DFT results

compound  space group  case  functional  remark  highest phonon wavenumber at q = 0 (without LO–TO splitting) [cm-1]  experiment
ZrSe2 (zirconium(IV) selenide)  R-3m  -  rVV10  without LO-TO splitting  232  -
InMgScSi  Pmmm  -  HSE  without LO-TO splitting  293  -
IrN2 (iridium dinitride)  P21/c  under biaxial strain of -1.2% in the (010) plane  CHGNet 0.3.0 (machine-learned potential)  doubtful; without LO-TO splitting  768  -
As2SbSc6Se3  C2/m  -  GGA-PBEsol  without LO-TO splitting  303  -
Cu2Se4ZnZr  I-42m  shear strain of +3% between the [001] and [100] directions  r²SCAN  without LO-TO splitting  262  -
SrLaAg2Ge2  P-3m1  -  GGA-PBEsol  doubtful: it relaxed to a cell whose proportions differ from the given one's by over 8%; without LO-TO splitting  183  -
SnO2 (tin(IV) oxide)  Pbca  -  GGA-PBEsol  without LO-TO splitting  734  SnO2 (rutile, P42/mnm): highest zone-centre phonon 779.5 cm⁻¹ (powder, 80 K, Raman spectroscopy)
AuHfMoZr  F-43m  -  r²SCAN  without LO-TO splitting  188  -
AlBiCd2O6  R3  -  r²SCAN  without LO-TO splitting  668  -
AlLaSSe  Pm  -  HSE  without LO-TO splitting  331  -
Al4PtRh3  Pmmm  1.5 GPa  GGA-PBEsol  without LO-TO splitting  340  -
Ba2HfS2Se2  I4/mmm  +2.4% biaxial strain in the (001) plane, other dimensions held  GGA-PBEsol  without LO-TO splitting  306  -
Al2NiPt  P4/mmm  -1.6% uniaxial strain parallel to [001]  GGA-PBEsol  without LO-TO splitting  343  -
L21 Ru2SnZr  -  under biaxial strain of +1% in the (001) plane  HSE  without LO-TO splitting  225  -
Cl2Fr2K2O  I4/mmm  -  GGA-PBEsol  without LO-TO splitting  265  -
Ni2Ge (dinickel germanide)  P63/mmc  under biaxial strain of +0.5% in the (11-20) plane  r²SCAN  without LO-TO splitting  298  -
CsCu3S2  C2/m  -  r²SCAN  without LO-TO splitting  321  -
RhSr2  Fm-3m  -  optB88-vdW  without LO-TO splitting  134  -
4Hb-tantalum disulphide  P63/mmc  -  rVV10  without LO-TO splitting  376  TaS2 (2H, P63/mmc): highest zone-centre phonon 400 cm⁻¹ (Raman spectroscopy)
TiMoSSe3  P3m1  +1.6% biaxial strain in the (0001) plane  GFN1-xTB (tight binding)  doubtful: it relaxed to a cell whose proportions differ from the given one's by over 8%; without LO-TO splitting  301  -
Se2Sr3Te  P-3m1  -  r²SCAN  without LO-TO splitting  177  -
ScWN3  R3c  -  r²SCAN  without LO-TO splitting  961  -
Al3AsN2  P3m1  -  HSE  without LO-TO splitting  715  -
ordered GaTe0.5S0.5  P63mc  under biaxial strain of +0.8% in the (0001) plane  rVV10  without LO-TO splitting  281  -
Zn4S3Te  R3m  -  r²SCAN  without LO-TO splitting  335  -
AgCdLaSb2  P3m1  -  PET-OMat-S+D3(BJ) (machine-learned potential)  without LO-TO splitting  146  -
Zr5Pt3  P-4m2  -  HSE  without LO-TO splitting  288  -
LaAuGa2  R-3m  +3% biaxial strain in the (0001) plane  GGA-PBEsol  without LO-TO splitting  160  -
BeIn2N4Si  I-42m  -  GGA-PBEsol  without LO-TO splitting  739  -
zinc-blende boron nitride  -  shear strain of +0.75% between the [110] and [001] directions  GGA-PBEsol  without LO-TO splitting  1057  unstrained BN (F-43m): highest zone-centre phonon 1054 cm⁻¹
TiSe (titanium(II) selenide)  P-6m2  -  HISS+SOC  without LO-TO splitting  308  -
CdHg2S3  I-4m2  -  PET-OMAD-S (machine-learned potential)  without LO-TO splitting  272  -